Calculated properties

compound & symmetry & system & method & remark & result & expt. \\
\hline
Zn$_{3}$BeS$_{4}$ & P$\bar{4}$3m, cubic & uniaxially strained by -0.8% along [001] & GGA-PBEsol & - & static relative permittivity 8.6 & - \\
V$_{3}$HfN$_{4}$ & Pmm2, orthorhombic & - & GGA-PBEsol & without LO-TO splitting & highest-frequency Γ mode without LO–TO splitting 735 cm-1 & - \\
MgBa$_{2}$H$_{6}$ & P$\bar{3}$m1, trigonal & - & r²SCAN & - & a-axis lattice constant 5.694 Å; c 4.518 Å; density 3.992 g cm⁻³; ⟨d$_{NN}$⟩ 2.140 Å & a = 5.731, c = 4.519 Å (298 K, synchrotron powder XRD) \\
Ga$_{2}$Sc$_{2}$InYN$_{6}$ & Cm, monoclinic & - & HSE & - & electron effective mass m* 0.52 m₀ & - \\
AgCuZrMg & F$\bar{4}$3m, cubic & at the lattice parameters of MgZrAuAg & TM & - & near-Fermi-level density of states (DOS, window half-width ≈ 0.2 eV) 0.514 states/eV per atom; mean Fermi velocity ⟨v$_{F}$⟩ 4.474 10⁵ m/s & - \\
B$_{2}$CTe & I$\bar{4}$2d, tetragonal & - & r²SCAN & - & formation energy per atom 0.46 eV atom⁻¹ & - \\
Ga$_{4}$SrO$_{7}$ & C2/c, monoclinic & uniaxially strained by -0.8% along [001] & r²SCAN & - & lowest zone-centre optic mode frequency (negative when imaginary) 73.50 cm-1 & - \\
InAg$_{2}$PdCo & P3m1, trigonal & (0001)-plane biaxial strain: +0.8% & r²SCAN & - & a-axis lattice constant 4.320 Å; c 5.687 Å; density 8.960 g cm⁻³; ⟨d$_{NN}$⟩ 2.685 Å; minimum distance from In to its nearest neighbors 2.796 Å; longest In bond length in the first coordination shell 3.174 Å & - \\
ReSeTe & Pm, monoclinic & - & rVV10 & - & B$_{0}$ 44 GPa & - \\
SnSr$_{2}$Te$_{3}$Se & Ama2, orthorhombic & - & HSE & - & density 4.975 g cm⁻³; ⟨d$_{NN}$⟩ 2.796 Å; a-axis lattice constant 11.14 Å; lattice constant b 11.47 Å; c 7.902 Å; mean first-shell distance ⟨R⟩ for the Te site 2.737 Å & - \\
RuTeF & P3m1, trigonal & - & r²SCAN & - & net magnetic moment μ 0.33 μB per atom & - \\
InAu$_{5}$ & P$\bar{6}$2m, hexagonal & - & AM05 & - & volume per atom 17.7 Å³/atom & - \\